Simulation summary

[EAM (force field)] Ti2WPt (space group Fm-3m): VRH shear modulus G = 58.32 GPa, Young's modulus E in the Hill approximation = 159.8 GPa, stiffness matrix element C11 = 242.3 GPa, stiffness matrix element C12 = 185.6 GPa, stiffness matrix element C44 = 94.07 GPa, Poisson's ratio (Hill) = 0.370
[r2SCAN] WRu2Zn (space group P4/mmm): density of states N(E) averaged over approximately EF ± 0.2 eV = 0.483 states/eV per atom, mean carrier speed at the Fermi energy = 3.987 10⁵ m/s, unscreened plasma energy averaged over polarisation directions = 4.417 eV, Drude plasma frequency for light polarized in the basal plane = 5.248 eV, c-axis unscreened plasma energy = 1.856 eV, direction-averaged resistivity scaling figure of merit (ρ0λ) = 13.13 10⁻¹⁶ Ω m²
[HSE06] TiTa4 (space group R-3m), -3.6% biaxial strain in the (0001) plane, other dimensions held: calculated electronic band gap = 0.00 eV
[r2SCAN] Fe2Co3Pt (space group P4mm): formation energy per atom = -0.12 eV/atom
[PBEsol] Sc2Te3 (space group P21/m): V/N = 28.8 Å³/atom; vs experiment: Sc2Te3 (Fddd): volume = 29.41 Å³/atom (298 K, diffraction)
[r2SCAN] In4AlN5 (space group I-4m2) (remark: without LO-TO splitting): highest Γ-point phonon frequency = 661 cm⁻¹
[TASK] RuAl2 (space group I4/mmm) (remark: doubtful: so small a gap may close between the k-points): calculated electronic band gap = 0.05 eV; vs experiment: RuAl2 (Fddd): band gap = 0.3 eV (polycrystal, 95% dense, Arrhenius fit of resistivity above 500 K)
[r2SCAN] Ni2GeO4 (space group Fd-3m), -2% equibiaxial strain in (001) (remark: without LO-TO splitting): highest Γ-point phonon frequency = 761 cm⁻¹